Ag2 Ba1 S2 (P-3m1, trigonal); PET-MAD-S 1.6 (machine-learned potential); volume 24.2 Å³/atom; vs experimental value: volume 23.97 Å³/atom (diffraction)
ZnMnO3 (R-3); DFT-HSE06; volume 9.7 Å³/atom
Al3 Ru4 W1 (I4/mmm, tetragonal); r2SCAN+rVV10; volume 13.6 Å³/atom
Al1 As4 Ga1 In4 P2 (Cm, monoclinic), (001) biaxial strain, ε = +0.75%; DFT-r2SCAN; volume 25.9 Å³/atom
NiPtAs4 (P21/c); SevenNet-l3i5 (machine-learned potential); volume 17.4 Å³/atom
B4 W1 Y1 (P6/mmm, hexagonal); MS1; volume 10.0 Å³/atom
Li4GaBr5 (I4/m); DFT-PBEsol; volume 22.1 Å³/atom
Pb1 Ti5 (P2/m, monoclinic); r2SCAN+SOC; volume 18.2 Å³/atom
Ag2NiAl3 (P4/mmm); optB88-vdW; volume 15.0 Å³/atom
ordered Cs0.25K0.75H (I4/mmm, tetragonal), under an applied pressure of 4.5 GPa; r2SCAN+D3(BJ); volume 19.9 Å³/atom
ordered Ga0.75Al0.25Sb (Amm2, orthorhombic); r2SCAN-L; volume 29.0 Å³/atom
In1 S6 Sc3 (R3, rhombohedral); DFT-PBEsol; volume 20.9 Å³/atom
Al1 Nb1 W1 (Imma, orthorhombic); DFT-r2SCAN; volume 16.5 Å³/atom
Al1 N7 Sc6 (Immm, orthorhombic), (001) biaxial strain, ε = -1.6%; HSE12s; volume 10.6 Å³/atom
LiNbO3-type ZnGeO3 (R3c, rhombohedral); DFT (LDA); volume 9.3 Å³/atom
Al1 Co3 Mn2 (Cmmm, orthorhombic), (100) biaxial strain, ε = +2.25%; HSEsol; volume 12.6 Å³/atom
zinc-blende Si0.5Ge0.5, under an applied pressure of 6 GPa; DFT-PBEsol; volume 19.9 Å³/atom
Ga1 Li2 Sc1 Se4 (I-4, tetragonal); MACE-MPA-0 (machine-learned potential); volume 25.7 Å³/atom
Hg2Zn3S4Se (R3m); Stillinger-Weber (force field); volume 22.3 Å³/atom
Ca2 Hf1 Nb1 Sb4 (P2/m, monoclinic); MACE-MPA-0 (machine-learned potential); volume 27.2 Å³/atom
Hf4Ti4BiAsSb2 (Amm2); DFT-HSE06; volume 19.6 Å³/atom
ZrNb3 (Fm-3m); OFR2; volume 18.6 Å³/atom
Co1 Ni1 Ru1 W1 (Pmmm, orthorhombic), (001) biaxial strain, ε = +1%; DFT-r2SCAN; volume 12.6 Å³/atom
CsSrP (R-3m); SOGGA; volume 37.9 Å³/atom
C5 Si3 Ti2 (I-4m2, tetragonal); DFT-HSE06; volume 11.3 Å³/atom
HfW2VC4 (P4/mmm); r2SCAN+SOC; volume 10.5 Å³/atom
B1 Pt2 (Pnnm, orthorhombic); DFT-r2SCAN; volume 13.1 Å³/atom
Cd1 Ge1 Li2 S2 Se2 (C2, monoclinic); DFT-PBEsol; volume 22.3 Å³/atom
C1 Si2 W2 Y1 (P4/mmm, tetragonal); SCAN+rVV10; volume 15.4 Å³/atom
Pb9 Se1 Te2 (C2/m, monoclinic); DFT-r2SCAN; volume 32.7 Å³/atom
ordered Sr0.5Ca0.5Br (R-3m, rhombohedral); DFT-HSE06; volume 44.1 Å³/atom
ordered Mo1.5W0.5N (Pmm2, orthorhombic), +1% [001] uniaxial strain; PET-OMat-S (machine-learned potential); volume 12.2 Å³/atom